## Fe2O(PO4) in C2/c, #15
HSE06 results
sizes of the largest moments within atomic spheres (Fe): 3.97 μB
experiment: Fe2O(PO4) (Pnma): ordered moment 4.22 μB (for Fe, the larger of two iron sites, at 12.1 K)

## Cs2PbMnF6 in Fm-3m, #225
HSE06 results
sizes of the largest moments within atomic spheres (Mn): 4.28 μB

## NaLi2CeBr6 in R3, #146
HSE06 results
sizes of the largest moments within atomic spheres (Ce): 0.99 μB

## La2CrO5 in Pnma, #62
HSE06 results
sizes of the largest moments within atomic spheres (Cr): 1.59 μB